At the DFT-PBEsol level, orthorhombic As1 B3 P1 Sb1 in Imm2 (P = 3 GPa) (remark: without LO-TO splitting) shows a highest phonon wavenumber at q = 0 (without LO–TO splitting) of 738 cm⁻¹.

At the rVV10 level, I2Br in C2 (remark: without LO-TO splitting) shows a highest phonon wavenumber at q = 0 (without LO–TO splitting) of 157 cm⁻¹.

At the DFT-PBEsol level, orthorhombic Hf1 Sc2 Te4 in Cmmm (remark: without LO-TO splitting) shows a highest phonon wavenumber at q = 0 (without LO–TO splitting) of 241 cm⁻¹.

According to DFT-PBEsol, rhombohedral F1 H4 Li5 in R-3m (remark: without LO-TO splitting) has a highest phonon wavenumber at q = 0 (without LO–TO splitting) of 1107 cm⁻¹.

At the DFT (r2SCAN) level, tetragonal As3 Cd4 Cs1 in P4/mmm (remark: without LO-TO splitting) shows a highest phonon wavenumber at q = 0 (without LO–TO splitting) of 184 cm⁻¹.

According to DFT (r2SCAN), cubic Hf1 Rh1 in Pm-3m (remark: without LO-TO splitting) has a highest phonon wavenumber at q = 0 (without LO–TO splitting) of 143 cm⁻¹.

At the DFT-PBEsol level, tetragonal Ag2 Cd1 Se4 Si1 in I-42m (remark: without LO-TO splitting) shows a highest phonon wavenumber at q = 0 (without LO–TO splitting) of 399 cm⁻¹.

At the r2SCAN+D3(BJ) level, Sb4Se3 in R-3m (remark: without LO-TO splitting) shows a highest phonon wavenumber at q = 0 (without LO–TO splitting) of 201 cm⁻¹.

At the DFT-PBEsol level, cubic Mo2 Nb1 Ti1 in F-43m (remark: without LO-TO splitting) shows a highest phonon wavenumber at q = 0 (without LO–TO splitting) of 274 cm⁻¹.

At the PET-OMAD-S (machine-learned potential) level, InAl2PAs2 in P3m1 (remark: without LO-TO splitting) shows a highest phonon wavenumber at q = 0 (without LO–TO splitting) of 412 cm⁻¹.

At the PET-OMAD-S (machine-learned potential) level, monoclinic Al2 Cu2 S3 Se1 in C2 (+2% [010] uniaxial strain, lateral dimensions fixed) (remark: without LO-TO splitting) shows a highest phonon wavenumber at q = 0 (without LO–TO splitting) of 413 cm⁻¹.

At the HSEsol level, tetragonal Ga1 Ti2 Zn1 in P4/mmm (remark: without LO-TO splitting) shows a highest phonon wavenumber at q = 0 (without LO–TO splitting) of 337 cm⁻¹.

At the MACE-MPA-0 (machine-learned potential) level, SrZnOTe in P63mc (remark: without LO-TO splitting) shows a highest phonon wavenumber at q = 0 (without LO–TO splitting) of 555 cm⁻¹.

According to PET-MAD-S 1.6 (machine-learned potential), InZr3 in I4/mmm (remark: without LO-TO splitting) has a highest phonon wavenumber at q = 0 (without LO–TO splitting) of 199 cm⁻¹.

According to PET-MAD-S 1.6 (machine-learned potential), SrMgPtGe2 in I-4m2 (+2.25% biaxial strain in the (001) plane) (remark: without LO-TO splitting) has a highest phonon wavenumber at q = 0 (without LO–TO splitting) of 280 cm⁻¹.

At the DFT (r2SCAN) level, tetragonal Cu3 Pd1 in I4/mmm (remark: without LO-TO splitting) shows a highest phonon wavenumber at q = 0 (without LO–TO splitting) of 244 cm⁻¹.

According to DFT (r2SCAN), cubic Ni2 Si1 Ti1 in Fm-3m (remark: without LO-TO splitting) has a highest phonon wavenumber at q = 0 (without LO–TO splitting) of 312 cm⁻¹.

At the DFT-PBEsol level, orthorhombic Ga2 In1 P2 Sb1 in Imm2 (under uniaxial strain of -2.25% in the [010] direction) (remark: without LO-TO splitting) shows a highest phonon wavenumber at q = 0 (without LO–TO splitting) of 335 cm⁻¹.

At the DFT (r2SCAN) level, orthorhombic Co1 Cu1 Ni1 Ta1 in Pmmm (remark: without LO-TO splitting) shows a highest phonon wavenumber at q = 0 (without LO–TO splitting) of 247 cm⁻¹.

At the DFT-PBEsol level, orthorhombic ordered Mg0.25Hg0.75Te in Amm2 (remark: without LO-TO splitting) shows a highest phonon wavenumber at q = 0 (without LO–TO splitting) of 245 cm⁻¹.

At the HSE06+D3(BJ) level, rhombohedral Se1 Te5 Zr3 in R3 (remark: without LO-TO splitting) shows a highest phonon wavenumber at q = 0 (without LO–TO splitting) of 245 cm⁻¹.

According to MACE-MPA-0 (machine-learned potential), Au3PS4 in Pmn21 (remark: doubtful: it relaxed to a cell whose proportions differ from the given one's by over 8%; without LO-TO splitting) has a highest phonon wavenumber at q = 0 (without LO–TO splitting) of 506 cm⁻¹.

At the BEEF-vdW level, hexagonal-diamond Ge in P63/mmc (remark: without LO-TO splitting) shows a highest phonon wavenumber at q = 0 (without LO–TO splitting) of 277 cm⁻¹. As measured, it has a highest zone-centre phonon of 299 cm⁻¹ (4-layer polytype, powder, Raman).

According to DFT-PBEsol, tetragonal Ba2 Cu2 O2 Se2 Zn1 in I4/mmm (remark: without LO-TO splitting) has a highest phonon wavenumber at q = 0 (without LO–TO splitting) of 420 cm⁻¹.

According to DFT (r2SCAN), tetragonal Cs1 F4 Tl1 Zn1 in I4mm (remark: without LO-TO splitting) has a highest phonon wavenumber at q = 0 (without LO–TO splitting) of 403 cm⁻¹.

According to DFT-PBEsol, monoclinic Al1 Ga1 In3 Sb5 in Cm (remark: without LO-TO splitting) has a highest phonon wavenumber at q = 0 (without LO–TO splitting) of 299 cm⁻¹.

At the DFT (r2SCAN) level, tetragonal Al2 Ga1 In1 P4 in P-4m2 (remark: without LO-TO splitting) shows a highest phonon wavenumber at q = 0 (without LO–TO splitting) of 462 cm⁻¹.

At the hybrid DFT (HSE06) level, CrB-type ScSi (under uniaxial strain of -1% in the [010] direction) (remark: without LO-TO splitting) shows a highest phonon wavenumber at q = 0 (without LO–TO splitting) of 403 cm⁻¹.

At the r2SCAN+D3(BJ) level, HfMoS3Te in P3m1 (at 4 GPa) (remark: without LO-TO splitting) shows a highest phonon wavenumber at q = 0 (without LO–TO splitting) of 449 cm⁻¹.

At the CHGNet 0.3.0 (machine-learned potential) level, In1 P1 ((110) biaxial strain, ε = -2%) (remark: without LO-TO splitting) shows a highest phonon wavenumber at q = 0 (without LO–TO splitting) of 218 cm⁻¹. Experimentally, unstrained In1 P1 (zinc blende, F-43m) has a highest zone-centre phonon of 302 cm⁻¹ (confocal micro-Raman).

According to PET-OMat-S (machine-learned potential), hexagonal Rh1 Ru1 Ta1 in P63/mmc (remark: without LO-TO splitting) has a highest phonon wavenumber at q = 0 (without LO–TO splitting) of 237 cm⁻¹.

According to DFT-PBEsol, tetragonal Cr1 Ir1 Ta2 in P4/mmm (remark: without LO-TO splitting) has a highest phonon wavenumber at q = 0 (without LO–TO splitting) of 272 cm⁻¹.